At the r2SCAN meta-GGA level, NbTaAg₂O₆ (R3) ((11-20)-plane biaxial strain: +2.4%) (remark: doubtful) shows a mean electron effective mass of 0.70 electron masses.
At the GGA-PBE level, SnRuZrBa₃O₉ (Amm2) shows a formation energy of -2.39 eV per atom.
According to GGA-PBE, Ni₃CoZr₄Si₄ (Pm) has a density of states within about 0.4 eV of the Fermi level of 0.583 states/eV per atom.
According to MACE-MPA-0 (machine-learned potential), NbWSi₄ (I4₁/amd) has an elastic constant C44 of 163.0 GPa, a Poisson's ratio (Hill average) of 0.230, a longitudinal speed of sound in a polycrystal of 7.776 km/s, a transverse speed of sound in a polycrystal of 4.606 km/s and an elastic Debye temperature of 631.8 K.
At the GGA-PBEsol level, LaNbO₄ (lanthanum niobate) (I4₁/a) ((001)-plane biaxial strain: -3%) shows a volume of 13.4 Å³ per atom. Experiment gives unstrained LaNbO4 (C2/c) a volume of 13.95 Å³/atom (diffraction).
At the GGA-PBEsol level, SnHfAl₂Cu₂O₈ (Imm2) shows a density of states within about 0.4 eV of the Fermi level of 0.289 states/eV per atom, a spin polarisation near the Fermi level of -30.63 % and a largest spin moment on one atom of 0.167 μB.
At the optB88-vdW level, Ge₃S₂Se (P-3m1) (remark: without LO-TO splitting) shows a highest zone-center phonon frequency of 245 cm⁻¹.
At the PET-MAD-S 1.6 (machine-learned potential) level, V₃TaSi₃Ge (Pmm2) shows a formation energy of -0.18 eV per atom.
According to rigid-ion Morse (force field), SrTiO₃ (STO) (P4mm) ((001)-plane biaxial strain: +0.8%) (remark: without LO-TO splitting) has a highest zone-center phonon frequency of 692 cm⁻¹. As measured, unstrained SrTiO3 (cubic perovskite, Pm-3m) has a highest zone-centre phonon of 546 cm⁻¹ (earlier experimental reports).
According to PW91, CrSi₂ (chromium disilicide) (Fm-3m) (remark: without LO-TO splitting) has a highest zone-center phonon frequency of 301 cm⁻¹. Experimentally, CrSi2 (P6222) has a highest zone-centre phonon of 456 cm⁻¹ (the highest Raman-active mode, at 295 K, by Raman spectroscopy, on a single crystal).
At the r2SCAN meta-GGA level, Ge₆SSe₃Te₂ (Cm) shows a shear modulus (Hill average) of 20.80 GPa, a Young's modulus (Hill average) of 51.12 GPa, a Poisson's ratio (Hill average) of 0.229, a longitudinal speed of sound in a polycrystal of 3.331 km/s and a transverse speed of sound in a polycrystal of 1.975 km/s.
At the rev-vdW-DF2 level, CaIn2 (P63/mmc) shows a density of states within about 0.4 eV of the Fermi level of 0.185 states/eV per atom.
At the r2SCAN meta-GGA level, pyrite-type NiS2 (Pa-3) shows a volume of 14.6 Å³ per atom. Measurements on NiS2 (Pa-3) find a volume of 15.24 Å³/atom (135 K, diffraction).
At the GGA-PBEsol level, Fe3PtNi8 (Pmmm) (-3% biaxial strain in the (100) plane) shows a longest distance from Ni to its first shell of neighbours of 2.591 Å and a strain normal to the (100) plane of 3.379 %.
At the GGA-PBEsol level, SnZrBa₂O₆ (P4/mmm) (lattice fixed to that of Sr₂ZrSnO₆) shows a mean distance to the nearest neighbour of 2.212 Å and a mean distance from the Ba site to its 12 nearest neighbours of 2.898 Å.
According to DFT-LDA, Fe (Fm-3m) has a density of states within about 0.2 eV of the Fermi level of 1.573 states/eV per atom, a mean Fermi velocity of 3.876 10⁵ m/s, a shear modulus (Hill average) of 198.2 GPa, a Young's modulus (Hill average) of 498.7 GPa, an elastic constant C11 of 504.6 GPa and an elastic constant C12 of 262.9 GPa. In experiments on Fe (bcc), the Young's modulus is 205 GPa (polycrystal, randomly oriented grains). In experiments on Fe (α, bcc, Im-3m), the shear modulus is 84 GPa.
At the GGA-PBEsol level, HfTaNi6 (P-6m2) (+1% biaxial strain in the (11-20) plane) shows a strain normal to the (11-20) plane of -0.747 %.
According to PBE+D3, SnZnCdO₄ (Pmc2₁) has a theoretical smallest direct gap of 0.551 eV.
According to GGA-PBEsol, HfTiO₄ (hafnium titanate) (P4/nbm) ((001)-plane biaxial strain: -1.6%) has a mean in-plane stress, positive in tension of -7.763 GPa.
According to r2SCAN meta-GGA, CoRuTa₂ (P4/mmm) (remark: not the ground state; doubtful) has a volume of 15.1 Å³ per atom.
At the GGA-PBE level, Ti4AlGeC2 (P-6m2) (-1.2% biaxial strain in the (0001) plane) shows a strain normal to the (0001) plane of 0.610 %.
At the DFT-LDA level, Ga3Al3N2P4 (Cm) (+1.6% biaxial strain in the (010) plane) shows a volume of 16.9 Å³ per atom.
According to rev-vdW-DF2, SnGe₃Se₂Te₂ (Pm) ((001)-plane biaxial strain: -3%) has a longest distance from Se to its first shell of neighbours of 3.064 Å and a strain normal to the (001) plane of 0.939 %.
According to GGA-PBEsol, NiPdPtMn (Pmmm) (+3.6% shear deformation between [001] and [100]) has a net magnetic moment of 1.13 μB per atom.